Computed values

SnGe2 (P3m1, #156) by DFT-r2SCAN -> mean atomic volume 27 Å³/atom
Al4Se3S (P3m1) by PET-OMAD-S+D3(BJ) (machine-learned potential) -> formation energy from the elements -0.7 eV atom⁻¹
ScFe4AlN2 (P-6m2, #187) by DFT-PBEsol (remark: not the ground state) -> mean atomic volume 11 Å³/atom
α-CsCl, (111) in-plane biaxial strain of +1.5% by DFT-PBEsol -> mean atomic volume 34 Å³/atom; vs measured: unstrained CsCl (Pm-3m): volume 34.84 Å³/atom (diffraction)
BiGaTe2H2 (Pmm2) by DFT-PBE -> mean atomic volume 24 Å³/atom
α-cristobalite GeO2 by DFT-PBEsol (remark: without LO-TO splitting) -> top zone-centre optical mode 909 cm^-1; vs measured: GeO2 (rutile-type, P42/mnm): highest zone-centre phonon 873 cm⁻¹ (300 K, micro-Raman spectroscopy)
LaMnMg2 (P4/mmm, #123), fixed LaMnAl2 cell by LAK -> magnetization M 0.9 Bohr magnetons per atom
ordered MoSe1.5Te0.5 (Imm2, #44), (010) in-plane biaxial strain of +3% by r2SCAN+rVV10 -> electron effective mass m* 0.62 mₑ
HfZrTi2O8 (Pm, #6), -1% strain applied along the [001] axis by DFT-PBE -> mean atomic volume 19 Å³/atom
GaAlAsSb (P3m1, #156), [1-100], [0001] shear strain component = +1.8% by WC -> theoretical electronic band gap 0.0 eV
TaNbTiN3 (P-6m2, #187), uniaxial strain ∥ [11-20]: +2%, transverse dimensions constant by PET-OMat-S (machine-learned potential) -> elastic strain energy 6.900 meV per atom, σ_uniaxial (tensile > 0) 10.26 GPa
Nb5MoC3N3 (P3m1, #156) by PET-MAD-S 1.6 (machine-learned potential) -> formation energy from the elements -0.8 eV atom⁻¹
ordered Mg0.75Zn0.25O (Pm-3m, #221), +1.2% strain applied along the [111] axis by DFT-PBEsol -> total (electronic + ionic) dielectric constant 13
Sr2PbTiO6 (P4/mmm, #123) by DFT-r2SCAN (remark: doubtful) -> reciprocal of the direction-averaged inverse hole effective mass 0.533 mₑ
VTa2NbO8 (Imm2, #44) by DFT-PBEsol -> a-axis lattice constant 6.737 Å, lattice parameter b 6.806 Å, unit cell dimension c 5.917 Å, density ρ 7.757 g/cm^3, ⟨dNN⟩ 1.991 Å
ceria (CeO2) (Fm-3m, #225), (111)-plane biaxial strain: +2%, cell clamped out of plane by DFT (LDA) -> theoretical smallest direct gap 1.900 eV; vs measured: unstrained CeO2 (fluorite, Fm-3m): smallest direct gap 3.37 eV (powder, diffuse reflectance)
CaSrRu2O6 (Amm2, #38) by MACE-MPA-0 (machine-learned potential) -> lowest zone-center optical phonon frequency (negative if imaginary) 104.4 cm^-1
Au5Ag2 (R-3m), -0.75% biaxial strain in the (0001) plane by EAM (force field) -> mean atomic volume 17 Å³/atom
Cs2TeI6 (Fm-3m), +2% uniaxial strain along [111], other dimensions held by DFT-PBEsol (remark: without LO-TO splitting) -> top zone-centre optical mode 162 cm^-1
ordered MnS0.5Se0.5 (R-3m, #166), (11-20) in-plane biaxial strain of +3.6% by DFT-PBEsol (remark: not the ground state) -> mean atomic volume 17 Å³/atom
NiCu4 (C2/m), +1% biaxial strain in the (100) plane, other dimensions held by MEAM (force field) -> elastic strain energy 2.448 meV per atom, mean in-plane normal stress in the tension-positive convention 3.282 GPa
InS, atomically thin sheet, in-plane uniaxial ε = +0.8%, ⊥ shortest lattice translation by DFT-r2SCAN (remark: doubtful) -> reciprocal of the direction-averaged inverse hole effective mass 3.732 mₑ
Li3RuC4 (Immm, #71) by MACE-MPA-0 (machine-learned potential) (remark: doubtful: it relaxed to a cell whose proportions differ from the given one's by over 8%; without LO-TO splitting) -> top zone-centre optical mode 1601 cm^-1
HfZr2SnS8 (I-4, #82), under 2 GPa by DFT-PBEsol -> electron effective mass m* 0.50 mₑ